1. thallium calcium fluoride (TlCaF5) (P4/nbm): r2SCAN formation energy per atom -2.92 eV atom⁻¹
2. V6FeP (I4/mmm): r2SCAN magnetization M 0.08 μB/atom
3. rhombohedral LaFeO3 (R-3c): r²SCAN+U theoretical direct gap E_g^dir 2.76 eV
4. lithium manganese nickel silicide (LiMnNiSi) (F-43m), transition: Curie: PBE linear response, mean field Curie temperature T_C in the mean-field approximation (linear-response method) 1255 K
5. lithium gallium silicide (Li7GaSi2) (Amm2): r2SCAN cell volume per atom 14.6 Å³/atom
6. Na2C2O4 (P21/c): r²SCAN+rVV10 formation energy per atom -1.68 eV atom⁻¹ [measured: formation enthalpy = -1318 kJ/mol (298 K)]
7. NbVMn intermetallic (Imma): r2SCAN magnetization M 0.00 μB/atom
8. LuSiF7 (P21): r2SCAN magnetization M 0.00 μB/atom
9. ScAl2P3 (Cmc21): r²SCANh formation energy per atom -0.88 eV atom⁻¹
10. SrCaPb (Pnma): HSE06 theoretical energy gap 0.62 eV
11. beta-MnS (F-43m): HSE06 cell volume per atom 22.1 Å³/atom [measured: volume = 21.95 Å³/atom (diffraction)]
12. Mg2PtAg intermetallic (Fm-3m): PBE magnetization M 0.00 μB/atom
13. NiO (P42/mmc): PBE modulus of rigidity (G) 55 GPa, elastic modulus 151 GPa [measured: NiO (Fm-3m): shear modulus = 84 GPa (298 K, fully dense), Young's modulus = 220 GPa (298 K, fully dense)]
14. bismuth iridium telluride (BiIrTe) (P213): PBE ρ 12.16 g/cm^3, cohesive energy (E_coh) 4.30 eV atom⁻¹ [measured: BiIrTe (mayingite, Pa-3): density = 12.77 g/cm³ (from X-ray cell)]
15. Co2SiP (P21/c): r2SCAN magnetization M 0.00 μB/atom
16. hafnium titanium oxide (Hf3TiO8) (I-42m): r²SCANh cell volume per atom 10.8 Å³/atom
17. BaSO4 (F-43m): HSE06 magnetization M 0.00 μB/atom
18. γ-SeO2: HSE06 theoretical direct gap E_g^dir 5.28 eV
19. TiAu intermetallic (P4/nmm), no spin: r2SCAN bulk modulus B_0 154 GPa
20. BiPoF (R3m): r²SCAN+rVV10 ρ 8.04 g/cm^3, energy above the convex hull of competing phases 180 meV/atom, cohesive energy (E_coh) 3.06 eV atom⁻¹
21. sodium iron selenide (NaFeSe2) (Pmc21): r2SCAN magnetization M 0.00 μB/atom
22. NiPO2F3 (Cc): r²SCAN+U+rVV10 largest local moment 1.70 μB, saturation magnetization 0.00 T, ferromagnetic stabilization energy relative to the lowest competing magnetic order -4 meV per magnetic atom
23. magnesium scandium aluminum oxide (MgScAlO4) (R3m): r2SCAN bulk modulus B_0 180 GPa [measured: MgScAlO4 (rhombohedral YbFe2O4-type layered, R-3m): bulk modulus = 143 GPa (300 K, high-pressure synchrotron powder XRD)]
24. titanium rhodium boride (Ti8Rh3B6) (Cmmm): r2SCAN cell volume per atom 11.6 Å³/atom